Computed values

compound  symmetry  case  functional  mean atomic volume [Å3/atom]  experiment
SrWO4  Ia-3d  -  r2SCAN+U  17  -
cubic Tl₂O₃  Ia-3, #206  ISPIN = 1  r²SCAN  15  Tl2O3 (Ia-3): volume 14.62 Å³/atom (diffraction)
BaFeN3  Amm2  -  r²SCAN  17  -
tetragonal VB  I4₁/amd, #141  -  r²SCAN  9  VB (Cmcm): volume 9.43 Å³/atom (diffraction)
tetragonal KAg₂As  I4₁/amd, #141  -  HSE06+D3  31  -
hexagonal LiMg₆Ga₃  P6₃mc, #186  -  r²SCAN  20  -
orthorhombic TiGe  Pnma, #62  -  GGA-PBEsol  16  -
tetragonal Cu₄Si  I4/m, #87  -  r²SCAN  12  -